Calculated properties

1. monoclinic Mg2MoO6Sc (C2/m, No. 12): SevenNet-0 (machine-learned potential) atomic volume 11.5 A^3/atom
2. hexagonal N4RuTi2Zr (P-6m2, No. 187), under an applied pressure of 6 GPa: r2SCAN+SOC atomic volume 10.3 A^3/atom
3. MoPt7 (I4/mmm): DFT-PBEsol atomic volume 15.0 A^3/atom
4. monoclinic ordered AgAlSe0.5S1.5 (C2, No. 5): DFT-PBEsol atomic volume 21.5 A^3/atom
5. orthorhombic Ag3La4Rh (Pmm2, No. 25): PET-OMat-S (machine-learned potential) atomic volume 27.8 A^3/atom
6. YbCo2Ga2 (I4/mmm): MACE-MPA-0 (machine-learned potential) atomic volume 16.4 A^3/atom
7. β-Mn2O7V2 (C2/m, No. 12): PET-OMat-S (machine-learned potential) atomic volume 13.3 A^3/atom [experimental value: volume = 12.85 Å³/atom (diffraction)]
8. tetragonal FeGa3Rh2 (P4/mmm, No. 123): DFT-HSE06 atomic volume 12.8 A^3/atom
9. orthorhombic Hf2N5TiVW (Imm2, No. 44): DFT-PBEsol atomic volume 10.1 A^3/atom
10. MgMnCu4Al2 (P4/mmm): PET-OMat-S (machine-learned potential) (remark: not the ground state) atomic volume 13.5 A^3/atom
11. triclinic C4H5NO4Se (P-1, No. 2): r2SCAN+D3(BJ) (remark: doubtful: it relaxed to a cell whose proportions differ from the given one's by over 8%) atomic volume 10.3 A^3/atom
12. orthorhombic Cr3GaN (Cmcm, No. 63): DFT-r2SCAN (remark: doubtful) atomic volume 12.1 A^3/atom
13. orthorhombic B4NbZr2 (Immm, No. 71): PET-MAD-S 1.6 (machine-learned potential) atomic volume 11.5 A^3/atom
14. trigonal Co2Mo3NiSi3 (P3m1, No. 156), uniaxially strained by +2% along [1-100]: DFT-PBEsol atomic volume 14.0 A^3/atom
15. cubic NS2 (Im-3, No. 204): BEEF-vdW atomic volume 26.5 A^3/atom
16. tetragonal CaSe2Y (P4/mmm, No. 123): AM05 atomic volume 24.0 A^3/atom
17. cubic AgCl6LaRb2 (Fm-3m, No. 225): PET-OMat-S+D3(BJ) (machine-learned potential) atomic volume 32.0 A^3/atom
18. Fe3Pt2Ni (C2/m): DFT-PBEsol atomic volume 12.7 A^3/atom
19. tetragonal CdPb4S5 (I4, No. 79): DFT-HSE06 atomic volume 25.5 A^3/atom
20. In6AlAs6P (R3m): DFT-PBEsol atomic volume 27.0 A^3/atom
21. double perovskite Ba2MgO6W (Fm-3m, No. 225): DFT-PBEsol atomic volume 13.1 A^3/atom [experimental value: volume = 13.35 Å³/atom (diffraction)]
22. monoclinic Ni5Ti (C2/m, No. 12): GAM atomic volume 11.6 A^3/atom
23. rhombohedral ordered SnS0.4Se0.4Te0.2 (R3m, No. 160), under an applied pressure of 1 GPa: SevenNet-0 (machine-learned potential) atomic volume 27.4 A^3/atom
24. orthorhombic Al2CoMnPt2Ti2 (C222, No. 21), P-4m2 ordered phase: PET-OMat-S (machine-learned potential) atomic volume 13.9 A^3/atom